Hg7S2Se2Te3 (space group R3m, #160) by PET-OMat-S+D3(BJ) (machine-learned potential) → elastic modulus C44 10.84 GPa, ν_H 0.370, v_L (polycrystal) 2.806 km/s, shear sound speed (polycrystalline) 1.273 km/s, θ_D from elastic constants 136.2 K
PtNiCu2Al6 (space group P3m1) by EAM (force field) → elastic modulus C44 15.35 GPa, ν_H 0.454, v_L (polycrystal) 4.112 km/s, shear sound speed (polycrystalline) 1.189 km/s, θ_D from elastic constants 160.5 K
V8Ru3Pd (space group P4/mmm, #123) by PET-OMat-S (machine-learned potential) → elastic modulus C44 80.23 GPa, ν_H 0.326, v_L (polycrystal) 6.125 km/s, shear sound speed (polycrystalline) 3.112 km/s, θ_D from elastic constants 434.8 K
MgTaPdAu (space group P4mm) by PET-OMat-S (machine-learned potential) → elastic modulus C44 73.68 GPa, ν_H 0.319, v_L (polycrystal) 3.904 km/s, shear sound speed (polycrystalline) 2.015 km/s, θ_D from elastic constants 261.5 K
AgZnVO4 (space group I-4, #82) by CHGNet 0.3.0 (machine-learned potential) → elastic modulus C44 2.55 GPa, ν_H 0.452, v_L (polycrystal) 3.510 km/s, shear sound speed (polycrystalline) 1.036 km/s, θ_D from elastic constants 139.2 K
Ti4FeRh (space group P4/mmm) by SevenNet-0 (machine-learned potential) → elastic modulus C44 32.72 GPa, ν_H 0.405, v_L (polycrystal) 5.647 km/s, shear sound speed (polycrystalline) 2.261 km/s, θ_D from elastic constants 309.4 K
CoIn2Ni9 (space group P4/mmm) by MACE-MPA-0 (machine-learned potential) → elastic modulus C44 102.7 GPa, ν_H 0.301, v_L (polycrystal) 5.433 km/s, shear sound speed (polycrystalline) 2.899 km/s, θ_D from elastic constants 417.3 K
MgTiN2 (space group R-3m, #166) by SevenNet-0 (machine-learned potential) → elastic modulus C44 83.07 GPa, ν_H 0.253, v_L (polycrystal) 8.735 km/s, shear sound speed (polycrystalline) 5.024 km/s, θ_D from elastic constants 772.3 K
Pd12CuSn3 (space group P4/mmm, #123) by MACE-MPA-0 (machine-learned potential) → elastic modulus C44 70.74 GPa, ν_H 0.340, v_L (polycrystal) 4.373 km/s, shear sound speed (polycrystalline) 2.153 km/s, θ_D from elastic constants 284.3 K
CaPdGaGe (space group R3m, #160) by PET-MAD-S 1.6 (machine-learned potential) → elastic modulus C44 26.40 GPa, ν_H 0.340, v_L (polycrystal) 4.216 km/s, shear sound speed (polycrystalline) 2.077 km/s, θ_D from elastic constants 252.7 K
CaTl2Se2O8 (space group R-3m, #166) by SevenNet-0 (machine-learned potential) (remark: doubtful: the cell is unstable against strain in DFT) → elastic modulus C44 1.22 GPa, ν_H 0.399, v_L (polycrystal) 1.822 km/s, shear sound speed (polycrystalline) 0.747 km/s, θ_D from elastic constants 96.32 K
PdNi12Ag3 (space group P4/mmm, #123) by PET-OMat-S (machine-learned potential) → elastic modulus C44 99.44 GPa, ν_H 0.322, v_L (polycrystal) 5.271 km/s, shear sound speed (polycrystalline) 2.704 km/s, θ_D from elastic constants 390.5 K
La2HfRh4Si3 (space group P-4m2, #115) by PET-MAD-S 1.6 (machine-learned potential) → elastic modulus C44 42.34 GPa, ν_H 0.342, v_L (polycrystal) 4.652 km/s, shear sound speed (polycrystalline) 2.280 km/s, θ_D from elastic constants 289.1 K
BeNi2Si (space group P4/mmm, #123) by PET-OMat-S (machine-learned potential) → elastic modulus C44 115.5 GPa, ν_H 0.368
AlB2-type CrB2 (space group P6/mmm, #191) by PET-OMat-S (machine-learned potential) → elastic modulus C44 167.7 GPa, ν_H 0.251, v_L (polycrystal) 9.492 km/s, shear sound speed (polycrystalline) 5.473 km/s, θ_D from elastic constants 922.0 K; vs experiment: C44 143.1 GPa (single crystal, 300 K, rectangular parallelepiped resonance), Poisson's ratio 0.207 (300 K, Hill average of measured elastic constants), Debye temperature 690 K (calorimetric, low temperature, acoustic modes only convention, low-temperature heat capacity)
MgHg5S3Te3 (space group P3m1, #156) by DFT-PBEsol → elastic modulus C44 10.49 GPa, ν_H 0.379, v_L (polycrystal) 2.998 km/s, shear sound speed (polycrystalline) 1.323 km/s, θ_D from elastic constants 143.8 K
Ir8Li3ZnGe4 (space group I4/mmm, #139), at the lattice parameters of Co8Li3ZnGe4 by MACE-MPA-0 (machine-learned potential) → elastic modulus C44 157.4 GPa, ν_H 0.325, v_L (polycrystal) 5.980 km/s, shear sound speed (polycrystalline) 3.042 km/s, θ_D from elastic constants 448.8 K
Ni7PtSn8 (space group P-3m1, #164) by SevenNet-0 (machine-learned potential) → elastic modulus C44 34.94 GPa, ν_H 0.396, v_L (polycrystal) 3.925 km/s, shear sound speed (polycrystalline) 1.626 km/s, θ_D from elastic constants 209.1 K
SrPdF6 (space group R-3m, #166) by PET-MAD-S 1.6 (machine-learned potential) → elastic modulus C44 32.81 GPa, ν_H 0.332, v_L (polycrystal) 4.433 km/s, shear sound speed (polycrystalline) 2.225 km/s, θ_D from elastic constants 315.3 K
ZrPdCuIn (space group F-43m, #216), at the lattice parameters of TiPdCuIn by DFT-PBEsol → elastic modulus C44 103.3 GPa, ν_H 0.373, v_L (polycrystal) 5.347 km/s, shear sound speed (polycrystalline) 2.407 km/s, θ_D from elastic constants 324.7 K
Ga5N2P2Sb (space group R3m, #160) by SevenNet-0 (machine-learned potential) → elastic modulus C44 13.62 GPa, ν_H 0.382, v_L (polycrystal) 4.058 km/s, shear sound speed (polycrystalline) 1.775 km/s, θ_D from elastic constants 224.1 K
CrIr2Ni9 (space group P4/mmm) by SevenNet-l3i5 (machine-learned potential) → elastic modulus C44 126.5 GPa, ν_H 0.329, v_L (polycrystal) 5.482 km/s, shear sound speed (polycrystalline) 2.765 km/s, θ_D from elastic constants 410.0 K
TaPt4Al5 (space group P4/mmm, #123) by PET-OMat-S (machine-learned potential) → elastic modulus C44 79.15 GPa, ν_H 0.403
InGa2Al3P6 (space group R3, #146) by GFN1-xTB (tight binding) → elastic modulus C44 28.35 GPa, ν_H 0.286, empirically estimated Vickers hardness 5.311 GPa, v_L (polycrystal) 6.046 km/s, shear sound speed (polycrystalline) 3.308 km/s, θ_D from elastic constants 389.4 K